{"compound": "PSCl", "space_group": "P3m1", "method": "rev-vdW-DF2", "elastic tensor component C13 [GPa]": 11.17, "elastic tensor component C33 [GPa]": 35.48, "elastic tensor component C44 [GPa]": 10.65, "Poisson's ratio νH in the Hill approximation": 0.322}
{"compound": "BaRuAs", "space_group": "P4/nmm", "system": "-2% biaxial strain in the (001) plane", "method": "PET-OMat-S (machine-learned potential)", "ΔE vs. the undeformed cell [meV/atom]": 7.746, "direction-averaged in-plane stress σip (positive for tension) [GPa]": -2.093}
{"compound": "GaFe2Mn", "space_group": "Fm-3m", "system": "keeping the MnFe2Si lattice", "method": "PBEsol+SOC", "net spin moment [Bohr magnetons per atom]": 0.51}
{"compound": "C49 HfSi2", "space_group": "Cmcm", "lab value": "volume 16.23 Å³/atom (diffraction)", "method": "PET-OMat-S (machine-learned potential)", "average volume per atom [A^3/atom]": 16.4}
{"compound": "α-Pt2Si", "system": "[001] axis strained uniaxially by -2%", "lab value": "unstrained Pt2Si (tetragonal, I4/mmm): a = 3.93, c = 5.91 Å; unstrained Pt2Si (α, ZrH2 type, I4/mmm): density 15.196 g/cm³ (at 34 at.% Si, X-ray density)", "method": "r2SCAN", "length of lattice vector a [Å]": 3.968, "c [Å]": 5.841, "crystallographic density Dx [g cm⁻³]": 15.10, "mean nearest-neighbour distance [Å]": 2.464, "minimum distance from Pt to its nearest neighbors [Å]": 2.464, "first-shell Pt bond distance (max.) [Å]": 2.920}
{"compound": "Co4Mn3NiB4", "space_group": "Amm2", "method": "PBEsol", "net spin moment [Bohr magnetons per atom]": 0.69}
{"compound": "MoZr3Si2", "space_group": "Fmm2", "method": "MACE-MPA-0 (machine-learned potential)", "Voigt–Reuss–Hill shear modulus [GPa]": 76.82, "E_VRH [GPa]": 194.2, "Poisson's ratio νH in the Hill approximation": 0.264, "longitudinal sound speed in the polycrystalline material [km s⁻¹]": 6.020, "vt (polycrystal) [km s⁻¹]": 3.409, "Debye temperature ΘD from the average sound velocity [K]": 432.1}
{"compound": "InGdPtGe2", "space_group": "I-4m2", "method": "SevenNet-l3i5 (machine-learned potential)", "Voigt–Reuss–Hill shear modulus [GPa]": 6.72, "E_VRH [GPa]": 19.66, "elastic tensor component C11 [GPa]": 97.93, "elastic tensor component C12 [GPa]": 88.06, "elastic tensor component C13 [GPa]": 79.63, "elastic tensor component C33 [GPa]": 105.6}
{"compound": "MgSrS2O8", "space_group": "R-3", "method": "r2SCAN+D4", "remark": "without LO-TO splitting", "ω_max(Γ) [cm-1]": 1182}
{"compound": "Sc2SeTe", "space_group": "C2/m", "method": "r2SCAN", "density of states within about 0.4 eV of the Fermi energy [states/eV per atom]": 0.575}
{"compound": "GaZn2Rh", "space_group": "P4/mmm", "method": "PET-MAD-S 1.6 (machine-learned potential)", "lowest Γ-point phonon frequency excluding acoustic modes (imaginary reported as negative) [cm-1]": 130.4}
{"compound": "TaPtAl", "space_group": "I4mm", "method": "HSE06", "bulk modulus B0 [GPa]": 212}
{"compound": "PtRh2W3", "space_group": "P3m1", "method": "PBEsol", "remark": "doubtful: the cell is unstable against strain in DFT", "elastic tensor component C11 [GPa]": 430.9, "elastic tensor component C12 [GPa]": 295.4, "elastic tensor component C13 [GPa]": 170.1, "elastic tensor component C33 [GPa]": 548.7, "elastic tensor component C44 [GPa]": -57.29}
{"compound": "WMoTe4", "space_group": "Pmm2", "method": "rev-vdW-DF2", "largest normal-mode wavenumber at the simulation cell's Brillouin-zone center [cm-1]": 275.5, "mixing enthalpy with respect to P-6m2 MoTe2 and P-6m2 WTe2 [meV/atom]": -4.350}
{"compound": "ZnSrO2", "space_group": "R-3m", "system": "(10-10) plane strained biaxially by -2%", "lab value": "ZnSrO2 (Pnma): band gap 3.95 eV (nanostructure, optical absorption edge)", "method": "DD-RSH-CAM+SOC", "calculated min. direct gap [eV]": 6.205}
{"compound": "Ga3InPSb3", "space_group": "P3m1", "method": "PBEsol", "remark": "without LO-TO splitting", "ω_max(Γ) [cm-1]": 332}
{"compound": "MnCaF6", "space_group": "R-3", "system": "(0001) plane strained biaxially by +1%", "method": "PBEsol", "maximum site-projected spin moment [μ_B]": 2.477, "ΔE vs. the undeformed cell [meV/atom]": 0.095, "direction-averaged in-plane stress σip (positive for tension) [GPa]": 0.119}
{"compound": "SrCaPt2Cd", "space_group": "Imm2", "method": "HSE06", "bulk modulus B0 [GPa]": 70}
{"compound": "PdYP", "space_group": "F-43m", "method": "rSCAN", "average volume per atom [A^3/atom]": 20.2}
{"compound": "Al5RhY", "space_group": "P4/mmm", "method": "r2SCAN", "density of states within about 0.2 eV of the Fermi energy [states/eV per atom]": 0.251}
{"compound": "Cr8NbTa3", "space_group": "P-4m2", "method": "r2SCAN", "remark": "without LO-TO splitting", "ω_max(Γ) [cm-1]": 415}
{"compound": "ScAlN2", "space_group": "P3m1", "system": "-2.25% uniaxial strain along [11-20]", "method": "DD-PBE0", "calculated min. direct gap [eV]": 4.407}
{"compound": "In2CuSbSe2", "space_group": "I-4m2", "method": "HSE06", "remark": "doubtful: the gap is so narrow that the bands may be inverted", "CBM effective mass [mₑ]": 0.03}
{"compound": "Nb2N", "space_group": "P42/mnm", "lab value": "Nb2N (hexagonal, P63/mmc): band gap 0 eV (a metal, no gap)", "method": "LDA (VWN)", "calculated bandgap [eV]": 0.00}